compound & symmetry & system & theory & remark & result & measured \\
\hline
Be$_{3}$CdO$_{4}$ & I$\bar{4}$2m & lattice parameters set to Be$_{3}$ZnO$_{4}$ values & HSE06@PBE & - & computed smallest direct gap 5.025 eV & - \\
Sr$_{2}$NbPbO$_{6}$ & P4/mmm & - & LDA & - & density of electronic states g(E) within roughly 0.2 eV on either side of the Fermi level 0.084 states/eV per atom & - \\
InAl$_{3}$P$_{2}$As$_{2}$ & Pmm2 & (010) in-plane biaxial strain of +3% & MACE-MPA-0 (machine-learned potential) & - & cell volume per atom 24.2 Å3/atom & - \\
CuAl$_{2}$ & I4/mmm & (001) in-plane biaxial strain of +2.4% & PBEsol & - & cell volume per atom 14.7 Å3/atom & unstrained CuAl2 (I4/mcm): volume 14.96 Å³/atom (diffraction) \\
Sc2GaAlO6 & Cm & - & PBEsol & - & shortest Al–neighbor distance in the first coordination shell 1.906 Å; maximum first-shell Al–neighbour separation r$_{max}$ 2.008 Å & - \\
GaIn$_{3}$Sb$_{4}$ & Amm2 & +2.4% [010] uniaxial strain & PBEsol & - & energy difference ΔE with respect to the unstrained lattice 3.470 meV/atom; stress along the uniaxial loading direction (positive for tension) 1.402 GPa & - \\
HfV$_{3}$O$_{8}$ & Pmmm & +4.5% biaxial (001) strain at constant perpendicular cell length & PBEsol & - & net spin moment 0.25 μB per atom & - \\
Fe$_{2}$MnNi & P2/m & - & MACE-MPA-0 (machine-learned potential) & not the ground state & VRH shear modulus G 73.41 GPa; polycrystalline Young's modulus (Hill) 185.2 GPa; ν$_{H}$ 0.261; longitudinal acoustic velocity (polycrystalline average) 5.271 km/s; v$_{t}$ (polycrystal) 2.996 km/s; elastic-constant Debye temperature T$_{D}$ 440.1 K & - \\
TaWCo$_{6}$ & P$\bar{6}$m2 & -3% [0001] uniaxial strain, lateral dimensions fixed & PBE & - & density of electronic states g(E) within roughly 0.2 eV on either side of the Fermi level 0.872 states/eV per atom & - \\
MgCu3O4 & Amm2 & on the lattice of MgSn3O4 & rev-vdW-DF2 & - & density of electronic states g(E) within roughly 0.2 eV on either side of the Fermi level 0.311 states/eV per atom & - \\
ZrVTe$_{8}$ & P422 & - & PET-OMat-S (machine-learned potential) & - & bulk modulus B 28 GPa & - \\
PtS$_{2}$ & - & isolated sheet & PBEsol & - & E$_{vac}$ − E$_{CBM}$ 4.60 eV & - \\
Cd$_{4}$S$_{3}$Se & P3m1 & (0001) in-plane biaxial strain of -0.5% & PET-OMat-S (machine-learned potential) & - & cell volume per atom 26.9 Å3/atom & - \\
Pb4P2S5Te2 & R-3m & - & r2SCAN+rVV10 & - & E$_{form}$ -0.35 eV/atom & - \\
HfMoN$_{2}$ & P$\bar{6}$m2 & lattice parameters set to HfZrN$_{2}$ values & LDA & - & mean nearest-neighbour distance 2.235 Å; average Mo-site bond length (6 nearest neighbors) 2.222 Å & - \\
Lu$_{2}$Te$_{3}$ & R$\bar{3}$c & - & TPSS & doubtful: the result may have an error that comes from the set-up or the analysis & computed electronic band gap 0.70 eV & - \\
InAl2N3 & P3m1 & - & PBEsol & - & lattice parameter a 3.229 Å; c-axis length 8.018 Å; theoretical density 4.835 g/cm^3; mean nearest-neighbour distance 1.922 Å; shortest In–neighbor distance in the first coordination shell 2.080 Å; maximum first-shell In–neighbour separation r$_{max}$ 2.171 Å & - \\
Ta3Nb3Br16 & Cm & -0.5% biaxial strain in the (001) plane & PBE+D3(BJ) & - & maximum first-shell Nb–neighbour separation r$_{max}$ 2.846 Å; ε$_{⊥}$ (normal to the (001) plane) 0.251 % & - \\
Ba$_{2}$TiSnO$_{6}$ & Amm2 & +0.8% [001] uniaxial strain & PBEsol+U & - & energy difference ΔE with respect to the unstrained lattice 0.560 meV/atom; stress along the uniaxial loading direction (positive for tension) 1.587 GPa & - \\
Sc$_{2}$InPAs$_{2}$ & P$\bar{6}$m2 & - & PBEsol & - & theoretical density 4.062 g/cm^3; mean nearest-neighbour distance 2.561 Å; lattice parameter a 4.464 Å; c-axis length 9.131 Å; average In-site bond length (3 nearest neighbors) 2.577 Å & - \\
HfTiV$_{2}$O$_{8}$ & P2 & - & RPBE & - & cell volume per atom 12.3 Å3/atom & - \\
GeSi$_{2}$N$_{4}$ & Pm & -2% [001] uniaxial strain & GFN1-xTB (tight binding) & - & cell volume per atom 11.7 Å3/atom & - \\
Cd$_{4}$Se$_{3}$S & P$\bar{4}$3m & - & PET-OMat-S (machine-learned potential) & - & lowest optical phonon frequency at Γ (imaginary shown as negative) 43.85 1/cm & - \\
VTaC$_{2}$ & P$\bar{6}$m2 & - & PBE & - & ρ$_{0λ}$ within the basal plane 11.34 10⁻¹⁶ Ω m²; ρ$_{0λ}$ along c 5.906 10⁻¹⁶ Ω m² & - \\
Mn2SbAs & P-6m2 & - & PBE & - & net spin moment 1.50 μB per atom & - \\
HfZr$_{3}$Se$_{8}$ & P$\bar{4}$3m & - & r2SCAN & - & cell volume per atom 23.9 Å3/atom & - \\
hcp Cu & P63/mmc & - & GFN1-xTB (tight binding) & - & VRH shear modulus G 19.11 GPa; polycrystalline Young's modulus (Hill) 52.76 GPa; C$_{11}$ 100.6 GPa; C$_{12}$ 63.38 GPa; C$_{13}$ 55.30 GPa; C$_{33}$ 111.7 GPa & Cu (fcc, Fm-3m): shear modulus 44 GPa; Cu (phase not stated): Young's modulus 117 GPa (73 K) \\
SnSi$_{4}$Ge$_{5}$ & I$\bar{4}$ & +1% [001] uniaxial strain & optB86b-vdW & - & CBM effective mass 0.26 m₀ & - \\
RuPt & R$\bar{3}$m & +1% biaxial (0001) strain at constant perpendicular cell length & PBEsol & - & lowest optical phonon frequency at Γ (imaginary shown as negative) 119.1 1/cm & - \\
Fe2SiO4 & I-42m & on the lattice of Cu2SiO4 & LDA & - & mean nearest-neighbour distance 1.714 Å; average Fe-site bond length (4 nearest neighbors) 1.924 Å & - \\
Ba2ZrMoO6 & Fm-3m & -2.4% uniaxial strain along [111] & PBEsol & doubtful & max. atomic spin moment m$_{s}$ 0.392 μ_B & - \\
marcasite FeTe2 & Pnnm & -2% uniaxial strain along [010] & r2SCAN & - & computed electronic band gap 0.40 eV & unstrained FeTe2 (marcasite, Pnnm): band gap 0.92 eV (polycrystal, thermal gap, from data above 600 K) \\